DFT results

## Ga2InSb3 (space group Imm2)
r²SCAN results
unit-cell edge length a: 4.431 Å
unit cell dimension b: 13.30 Å
unit-cell parameter c: 6.287 Å
theoretical density: 5.551 g/cm³
nearest-neighbor distance averaged over all atoms: 2.684 Å

## Y3AlN4 (space group Cmmm), Immm order with 42% unlike pairs
PBEsol results
atomic volume: 13.0 Å3/atom

## fcc Fe (space group Fm-3m)
PBEsol results
remark: not the ground state
N(E) within ~0.2 eV of EF: 1.621 states/eV per atom
average Fermi velocity: 3.790 10⁵ m/s
spin polarisation near the Fermi level: -7.46 %
largest atomic spin magnetic moment: 0.393 μ_B
expt.: ordered moment = 0.7 μB (γ, for Fe, neutron diffraction)

## LaNb2O8Sc (space group I-4), ε_[001] = +3%, uniaxial
PBE results
remark: doubtful
hole eff. mass (directional harmonic avg.): 1.677 mₑ

## 4H-CSi, at 3 gigapascals
PBEsol results
volumetric change: -1.312 %

## Mn4O3S3 (space group R32)
r²SCAN results
magnetic moment per atom: 0.00 μB per atom

## B2 BrCs
HSE06@PBE results
calculated VBM–CBM gap: 5.53 eV
expt.: band gap = 7.3 eV

## PtTe2 (space group P-3m1), -1% biaxial strain in the (10-10) plane
PBE+D3(BJ) results
N(E) within ~0.2 eV of EF: 0.435 states/eV per atom
ΔE vs. the undeformed cell: 2.010 meV atom⁻¹
average in-plane stress (tensile positive): -1.299 GPa

## NbAg (space group Cmmm), on the lattice of MoAg
PBEsol results
K0: 215 GPa

## CrGe2O20Sn7 (space group C2/m)
PBE+U results
atomic volume: 11.7 Å3/atom

## Ba2HfSe6Sn (space group P-3m1)
SevenNet-l3i5 (machine-learned potential) results
elastic stiffness constant C11: 50.19 GPa
elastic stiffness constant C12: 26.57 GPa
elastic stiffness constant C13: 14.51 GPa
elastic stiffness constant C33: 59.18 GPa
elastic stiffness constant C44: -10.01 GPa

## O4PV (space group Cmmm), biaxial ε∥ = -1.2%, (001) plane
PBEsol results
unit-cell edge length a: 6.090 Å
unit cell dimension b: 6.189 Å
unit-cell parameter c: 2.686 Å
theoretical density: 4.786 g/cm³
nearest-neighbor distance averaged over all atoms: 1.731 Å
minimum first-shell distance around O: 1.643 Å

## BaO6PbSn2 (space group P4/mmm), at 10 gigapascals
TPSS results
electron effective mass: 0.27 mₑ

## CoMn (space group Pm-3m)
SCAN results
calculated VBM–CBM gap: 0.00 eV

## AgInO (space group Cmme)
PBE results
ΔEf: -0.32 eV/atom

## Ga3Ti (space group Pm-3m)
SCAN results
atomic volume: 15.3 Å3/atom
expt.: Ga3Ti (I4/mmm): volume = 15.75 Å³/atom (diffraction)

## Ge2STe (space group Cm), -4.5% uniaxial strain along [010], other dimensions held
PBEsol results
nearest-neighbor distance averaged over all atoms: 2.589 Å
minimum first-shell distance around Ge: 2.526 Å
longest Ge–X distance (X = first-shell neighbor): 3.087 Å

## cubic CdCl3Cs, biaxial ε∥ = +2%, (001) plane
PBE+D3 results
atomic volume: 30.6 Å3/atom
expt.: unstrained CdCl3Cs (Pm-3m): volume = 28.12 Å³/atom (diffraction)

## AlC2Ti3 MAX phase
PBE results
remark: doubtful: it includes the strain energy of another functional's geometry
ΔEf: -0.82 eV/atom

## Co3Pd (space group C2/m), biaxial ε∥ = -1.5%, (001) plane
optB88-vdW results
N(E) within ~0.2 eV of EF: 1.004 states/eV per atom
spin polarisation near the Fermi level: -73.21 %
largest atomic spin magnetic moment: 1.685 μ_B

## Cd4MgSe3Te2 (space group R3m)
PW91 results
ΔEf: -0.65 eV/atom

## AlCu2GaSe4 (space group I-4), ε_[100] = -1.5%, uniaxial
GLLB-SC results
electron effective mass: 0.12 mₑ

## rock-salt BaS
HSEsol results
calculated VBM–CBM gap: 2.97 eV
expt.: band gap = 3.81 eV (NaCl type, single crystal, 2 K, indirect, X conduction band to Γ valence band)

## Fe3MnPt2 (space group P4/mmm)
WC results
magnetic moment per atom: 2.05 μB per atom